Computed values

MACE-MPA-0 (machine-learned potential) run on ZrRh (No. 221) finished: volume = 18.0 Å³ per atom [experiment: volume = 17.89 Å³/atom (diffraction)]
GFN1-xTB (tight binding) run on ordered Sn0.5Ge0.5 (No. 119), +1.6% biaxial strain parallel to (001) finished: volume = 28.8 Å³ per atom
SevenNet-l3i5+D3(BJ) (machine-learned potential) run on trigonal Te (P3221) (remark: doubtful: it relaxed to a cell whose proportions differ from the given one's by over 8%) finished: volume = 31.1 Å³ per atom [experiment: volume = 33.99 Å³/atom (diffraction)]
PBE run on ScGeSbTe4 (No. 67) finished: volume = 30.9 Å³ per atom